Computed values

CaCu5-type LaCu<sub>5</sub> by r²SCAN + SOC (remark: not checked against measurements; the phonons aren't converged) → electron-phonon coupling strength λ 0.514, transport e-ph coupling strength in the a direction, λ<sub>tr</sub>,a 0.503, transport electron-phonon coupling strength λ<sub>tr</sub> for current along c 0.596, ω<sub>log</sub> 10.8 meV
Heusler Pd<sub>2</sub>ScAl in Fm-3m by RPBE (remark: not checked against measurements; the phonons aren't converged; the lattice has imaginary phonons at 295 K in one or more functionals) → electron-phonon coupling strength λ 0.525, transport EPC constant λ<sub>tr</sub> 0.663, ω<sub>log</sub> 8.78 meV
Li2RhAl in F-43m by r²SCAN + SOC (remark: not checked against measurements) → electron-phonon coupling strength λ 0.297, transport EPC constant λ<sub>tr</sub> 0.314, ω<sub>log</sub> 19.8 meV
cubic Laves phase Al<sub>2</sub>Lu by RPBE (remark: not checked against measurements) → electron-phonon coupling strength λ 0.365, transport EPC constant λ<sub>tr</sub> 0.379, ω<sub>log</sub> 18.5 meV
Au<sub>2</sub>InGa<sub>2</sub> in P6<sub>3</sub>/mmc by r²SCAN (remark: not checked against measurements) → electron-phonon coupling strength λ 0.460, transport e-ph coupling strength in the a direction, λ<sub>tr</sub>,a 0.424, transport electron-phonon coupling strength λ<sub>tr</sub> for current along c 0.465, ω<sub>log</sub> 8.93 meV
B19 WIr by r²SCAN + SOC (remark: not checked against measurements) → electron-phonon coupling strength λ 0.481, transport e-ph coupling strength in the a direction, λ<sub>tr</sub>,a 0.490, transport electron-phonon coupling constant λ<sub>tr</sub> along b 0.510, transport electron-phonon coupling strength λ<sub>tr</sub> for current along c 0.408, ω<sub>log</sub> 16.9 meV
CaCu5-type YCu5 in P6/mmm by GGA-PBEsol (remark: not checked against measurements) → electron-phonon coupling strength λ 0.242, transport e-ph coupling strength in the a direction, λ<sub>tr</sub>,a 0.244, transport electron-phonon coupling strength λ<sub>tr</sub> for current along c 0.297, ω<sub>log</sub> 14.1 meV
L12 NbRh<sub>3</sub> by GGA-PBEsol (remark: not checked against measurements) → electron-phonon coupling strength λ 0.243, transport EPC constant λ<sub>tr</sub> 0.243, ω<sub>log</sub> 21.7 meV
β′-AgZn by GGA-PBEsol (remark: not checked against measurements) → electron-phonon coupling strength λ 0.371, transport EPC constant λ<sub>tr</sub> 0.414, ω<sub>log</sub> 9.10 meV
α-ThSi2-type lanthanum disilicide by r²SCAN + SOC (remark: not checked against measurements) → electron-phonon coupling strength λ 0.544, transport e-ph coupling strength in the a direction, λ<sub>tr</sub>,a 0.541, transport electron-phonon coupling strength λ<sub>tr</sub> for current along c 0.513, ω<sub>log</sub> 19.9 meV
NiB (nickel monoboride) in Cmcm by RPBE (remark: not checked against measurements) → electron-phonon coupling strength λ 0.221, transport e-ph coupling strength in the a direction, λ<sub>tr</sub>,a 0.233, transport electron-phonon coupling constant λ<sub>tr</sub> along b 0.264, transport electron-phonon coupling strength λ<sub>tr</sub> for current along c 0.281, ω<sub>log</sub> 30.8 meV
C15 ZrMo<sub>2</sub> in Fd-3m by r²SCAN + SOC (remark: not checked against measurements) → electron-phonon coupling strength λ 0.290, transport EPC constant λ<sub>tr</sub> 0.301, ω<sub>log</sub> 18.9 meV
gamma2′-AuCd by RPBE (remark: not checked against measurements) → electron-phonon coupling strength λ 0.602, transport e-ph coupling strength in the a direction, λ<sub>tr</sub>,a 0.618, transport electron-phonon coupling constant λ<sub>tr</sub> along b 0.676, transport electron-phonon coupling strength λ<sub>tr</sub> for current along c 0.662, ω<sub>log</sub> 4.65 meV
titanium tin carbide MAX phase by RPBE (remark: not checked against measurements) → electron-phonon coupling strength λ 0.256, transport e-ph coupling strength in the a direction, λ<sub>tr</sub>,a 0.288, transport electron-phonon coupling strength λ<sub>tr</sub> for current along c 0.288, ω<sub>log</sub> 27.3 meV
α-tungsten disilicide by RPBE (remark: not checked against measurements) → electron-phonon coupling strength λ 0.0923, transport e-ph coupling strength in the a direction, λ<sub>tr</sub>,a 0.0905, transport electron-phonon coupling strength λ<sub>tr</sub> for current along c 0.0769, ω<sub>log</sub> 24.0 meV
YPd<sub>2</sub>Si<sub>2</sub> in I4/mmm by r²SCAN + SOC (remark: not checked against measurements) → electron-phonon coupling strength λ 0.383, transport e-ph coupling strength in the a direction, λ<sub>tr</sub>,a 0.437, transport electron-phonon coupling strength λ<sub>tr</sub> for current along c 0.383, ω<sub>log</sub> 16.9 meV
C15 Al<sub>2</sub>Ca by RPBE (remark: not checked against measurements) → electron-phonon coupling strength λ 0.351, transport EPC constant λ<sub>tr</sub> 0.341, ω<sub>log</sub> 23.0 meV
delta-Pd<sub>2</sub>Al<sub>3</sub> by r²SCAN (remark: not checked against measurements) → electron-phonon coupling strength λ 0.196, transport e-ph coupling strength in the a direction, λ<sub>tr</sub>,a 0.205, transport electron-phonon coupling strength λ<sub>tr</sub> for current along c 0.184, ω<sub>log</sub> 21.7 meV
Ni3Sn-type MoRh<sub>3</sub> by r²SCAN (remark: not checked against measurements) → electron-phonon coupling strength λ 0.463, transport e-ph coupling strength in the a direction, λ<sub>tr</sub>,a 0.434, transport electron-phonon coupling strength λ<sub>tr</sub> for current along c 0.457, ω<sub>log</sub> 21.1 meV
Nb2SnC MAX phase in P63/mmc by RPBE (remark: not checked against measurements) → electron-phonon coupling strength λ 0.426, transport e-ph coupling strength in the a direction, λ<sub>tr</sub>,a 0.454, transport electron-phonon coupling strength λ<sub>tr</sub> for current along c 0.480, ω<sub>log</sub> 22.1 meV
hcp rhenium by RPBE (remark: not checked against measurements; the phonons aren't converged; the lattice has imaginary phonons at 295 K in one or more functionals) → electron-phonon coupling strength λ 0.725, transport e-ph coupling strength in the a direction, λ<sub>tr</sub>,a 0.659, transport electron-phonon coupling strength λ<sub>tr</sub> for current along c 0.767, ω<sub>log</sub> 14.2 meV; vs measured: electron–phonon coupling constant = 0.46 (by McMillan's formula, McMillan formula from Tc and Debye temperature)
α-Ti in P63/mmc by RPBE (remark: not checked against measurements; the lattice has imaginary phonons at 295 K in one or more functionals) → electron-phonon coupling strength λ 0.501, transport e-ph coupling strength in the a direction, λ<sub>tr</sub>,a 0.543, transport electron-phonon coupling strength λ<sub>tr</sub> for current along c 0.590, ω<sub>log</sub> 17.0 meV; vs measured: electron–phonon coupling constant = 0.38 (by McMillan's formula, from Tc and Debye temperature, mu* = 0.13)
B2 MgRh by GGA-PBEsol (remark: not checked against measurements) → electron-phonon coupling strength λ 0.183, transport EPC constant λ<sub>tr</sub> 0.197, ω<sub>log</sub> 14.0 meV
AuCu3-type LuGa<sub>3</sub> by GGA-PBEsol (remark: not checked against measurements) → electron-phonon coupling strength λ 0.561, transport EPC constant λ<sub>tr</sub> 0.563, ω<sub>log</sub> 13.0 meV; vs measured: electron–phonon coupling constant = 0.55 (cubic AuCu3-type, single crystal, by McMillan's formula, specific heat with McMillan inversion)
Heusler Rh<sub>2</sub>CuSn by RPBE (remark: not checked against measurements) → electron-phonon coupling strength λ 0.101, transport EPC constant λ<sub>tr</sub> 0.111, ω<sub>log</sub> 12.0 meV
Ta<sub>2</sub>Be in I4/mcm by r²SCAN + SOC (remark: not checked against measurements) → electron-phonon coupling strength λ 0.495, transport e-ph coupling strength in the a direction, λ<sub>tr</sub>,a 0.529, transport electron-phonon coupling strength λ<sub>tr</sub> for current along c 0.493, ω<sub>log</sub> 15.8 meV
TiAl3-type HfGa<sub>3</sub> by r²SCAN + SOC (remark: not checked against measurements) → electron-phonon coupling strength λ 0.298, transport e-ph coupling strength in the a direction, λ<sub>tr</sub>,a 0.320, transport electron-phonon coupling strength λ<sub>tr</sub> for current along c 0.292, ω<sub>log</sub> 14.3 meV
NiAs-type PtPb by r²SCAN + SOC (remark: not checked against measurements) → electron-phonon coupling strength λ 0.805, transport e-ph coupling strength in the a direction, λ<sub>tr</sub>,a 0.726, transport electron-phonon coupling strength λ<sub>tr</sub> for current along c 0.777, ω<sub>log</sub> 7.06 meV
AuGa<sub>2</sub> in Fm-3m by r²SCAN (remark: not checked against measurements) → electron-phonon coupling strength λ 0.577, transport EPC constant λ<sub>tr</sub> 0.531, ω<sub>log</sub> 8.74 meV; vs measured: electron–phonon coupling constant = 0.442 (fluorite, single crystal, by McMillan's formula, from measured Tc, assuming mu* = 0.1)
Zr<sub>2</sub>Si (dizirconium silicide) in I4/mcm by r²SCAN + SOC (remark: not checked against measurements) → electron-phonon coupling strength λ 0.218, transport e-ph coupling strength in the a direction, λ<sub>tr</sub>,a 0.220, transport electron-phonon coupling strength λ<sub>tr</sub> for current along c 0.249, ω<sub>log</sub> 21.5 meV
LuNi2Ge2 in I4/mmm by r²SCAN (remark: not checked against measurements) → electron-phonon coupling strength λ 0.484, transport e-ph coupling strength in the a direction, λ<sub>tr</sub>,a 0.579, transport electron-phonon coupling strength λ<sub>tr</sub> for current along c 0.492, ω<sub>log</sub> 12.2 meV
hexagonal tungsten carbide by GGA-PBEsol (remark: not checked against measurements) → electron-phonon coupling strength λ 0.152, transport e-ph coupling strength in the a direction, λ<sub>tr</sub>,a 0.158, transport electron-phonon coupling strength λ<sub>tr</sub> for current along c 0.152, ω<sub>log</sub> 42.0 meV